DFT results

tetragonal TiVCo$_{4}$Sn$_{2}$ (space group P4/nmm) (superlattice, 2/2 stacking) was studied in PET-OMat-S (machine-learned potential), where its heat of formation equals -0.24 eV atom⁻¹.

CoNiSi2Ge2 (space group R-3m) (4 + 4 superlattice) was studied in DFT (LDA), where its DOS near E$_{F}$ (about ±0.4 eV) equals 0.256 states/eV per atom.

Within r2SCAN+D3(BJ), a sheet of SnTe2 (two layers, parallel, Te over Te) is found to have a workfunction of 5.15 eV.

Within DFT-PBEsol, tetragonal HgAlGaS$_{4}$ (space group I-4) (superlattice, 1/1 stacking) is found to have an electron effective mass of 0.21 m₀.

Within PBE+D3(BJ), tetragonal ordered LaAl$_{0.5}$Ga$_{0.5}$O$_{3}$ (space group P4/mmm) (superlattice, 2/2 stacking) is found to have a theoretical energy gap of 3.24 eV.

Within r2SCAN+rVV10, hexagonal LiTaNCl (space group P-6m2) (remark: doubtful) is found to have a DOS near E$_{F}$ (about ±0.4 eV) of 0.372 states/eV per atom.

tetragonal ordered GaAs$_{0.25}$P$_{0.25}$Sb$_{0.5}$ (space group P-4m2) (superlattice, 1/1 stacking) was studied in DFT-PBE, where its density equals 5.016 g/cm3, its average nearest-neighbour interatomic distance equals 2.531 Å, its a-axis lattice constant equals 4.189 Å, its lattice constant c equals 11.85 Å, its mean P–neighbor distance (4 nearest neighbors) equals 2.465 Å and its mean As–neighbor distance (4 nearest neighbors) equals 2.522 Å.

Within PET-OMat-S (machine-learned potential), tetragonal TcNi (space group P4/mmm) (superlattice, 1/1 stacking) is found to have a mean atomic volume of 12.5 Å^3/atom.

monoclinic ordered Sn$_{0.5}$Ge$_{0.5}$S$_{0.25}$Se$_{0.75}$ (space group Pm) (superlattice, 4/4 stacking) was studied in rev-vdW-DF2, where its hole effective mass (harmonic mean over directions) equals 0.551 m₀.

Within DFT-PBE, wurtzite GaAs (space group P63mc) is found to have a K$_{0}$ of 60 GPa. When GaAs (F-43m) is measured, the bulk modulus is 76.9 GPa (extrapolated to 0 K).

Within PBE+D3(BJ), a sheet of LaLuGeI2 (two layers, parallel, I over I) is found to have a binding energy per unit area between the two layers of 0.169 J/m².

Cs2SnCdI6 (space group P4/m) was studied in AM05 (remark: doubtful: it includes the strain energy of another functional's geometry), where its heat of formation equals -1.01 eV atom⁻¹.

Within DFT-PBEsol, SnPbSSe (space group P3m1) (2 + 2 superlattice) is found to have a heat of formation of -0.43 eV atom⁻¹.

Within PET-OMat-S (machine-learned potential), FeNiSeTe (space group P3m1) (3 + 3 superlattice) is found to have a mean atomic volume of 17.2 Å^3/atom.

rhombohedral ordered AgTa$_{0.5}$Nb$_{0.5}$O$_{3}$ (space group R-3) (superlattice, 1/1 stacking) was studied in LAK (remark: doubtful: it includes the strain energy of another functional's geometry), where its heat of formation equals -2.24 eV atom⁻¹.

Within DFT-PBEsol, hexagonal SrPtAl (space group P-6m2) is found to have a heat of formation of -0.75 eV atom⁻¹.

cubic BaTiO$_{3}$ (space group Pm-3m) was studied in DFT-r2SCAN, where its mean atomic volume equals 12.8 Å^3/atom. As measured, it has a volume of 13.14 Å³/atom (298 K, diffraction).

Within DFT (LDA), a nanosheet of MoTe$_{2}$ is found to have a CBM depth below vacuum of 3.90 eV.

hexagonal WAl$_{5}$ (space group P6$_{3}$22) was studied in DFT-PBEsol, where its mean atomic volume equals 15.2 Å^3/atom.

A sheet of Al2GeI2 (two layers, parallel, I over Ge) was studied in DFT (LDA), where its DOS near E$_{F}$ (about ±0.2 eV) equals 0.221 states/eV per atom and its binding energy per unit area between the two layers equals 0.146 J/m².

trigonal SbAlNAs (space group P3m1) was studied in DFT (LDA) (remark: doubtful), where its DOS near E$_{F}$ (about ±0.4 eV) equals 0.129 states/eV per atom.

orthorhombic PdSi was studied in r2SCAN+rVV10, where its theoretical energy gap equals 0.00 eV. In experiments on PdSi (Pnma), the band gap is 0 eV (B31, a metal, no gap).

Within HSE06@PBE, a sheet of SnSb2Se2Te2 (remark: doubtful) is found to have a CBM depth below vacuum of 4.52 eV.

tetragonal Mn$_{2}$FeCoPt$_{2}$Ni$_{2}$ (space group P4mm) (superlattice, 2/2 stacking) was studied in DFT-PBEsol, where its DOS near E$_{F}$ (about ±0.4 eV) equals 1.076 states/eV per atom, its spin polarization near the Fermi level equals -33.20 % and its largest on-site spin moment equals 3.400 Bohr magnetons.

monoclinic ordered Hf$_{0.5}$Ti$_{0.5}$Si (space group P2$_{1}$/c) (superlattice, 2/2 stacking) was studied in DFT-PBEsol, where its DOS near E$_{F}$ (about ±0.4 eV) equals 0.352 states/eV per atom.

Within DFT-PBEsol, tetragonal ZrHfCN (space group P4/mmm) is found to have a DOS near E$_{F}$ (about ±0.4 eV) of 0.238 states/eV per atom, a VRH shear modulus G of 196.1 GPa, a polycrystalline Young's modulus (Hill) of 470.6 GPa, an elastic stiffness constant C$_{11}$ of 514.8 GPa, an elastic stiffness constant C$_{12}$ of 163.7 GPa and an elastic stiffness constant C$_{13}$ of 107.7 GPa.

A 2D sheet of Zn2AsBr (two layers, parallel, Br over As) was studied in PET-OMAD-S+D3(BJ) (machine-learned potential), where its binding energy per unit area between the two layers equals 0.284 J/m².

Within MACE-MPA-0 (machine-learned potential), hexagonal ordered Zr$_{2}$CSe$_{0.5}$S$_{0.5}$ (space group P-6m2) (superlattice, 1/1 stacking) is found to have a heat of formation of -1.29 eV atom⁻¹.

monoclinic ordered MnAs$_{0.5}$P$_{0.5}$ (space group P2$_{1}$/c) (superlattice, 2/2 stacking) was studied in DFT-PBEsol, where its density equals 7.191 g/cm3, its average nearest-neighbour interatomic distance equals 2.275 Å, its a-axis lattice constant equals 6.470 Å, its cell length b equals 5.893 Å, its lattice constant c equals 5.227 Å and its conventional-cell β equals 90.05 deg.

trigonal InBN$_{2}$ (space group P3m1) was studied in GW (G0W0 from PBE), where its theoretical energy gap equals 1.50 eV.

A nanosheet of WSeTe (bilayer, 0° twist, Te atop Se) was studied in rev-vdW-DF2, where its theoretical energy gap equals 0.84 eV.

Within DFT (LDA), a sheet of MgSiS3 (two layers, turned 180°, S over S) (remark: doubtful) is found to have a workfunction of 5.19 eV.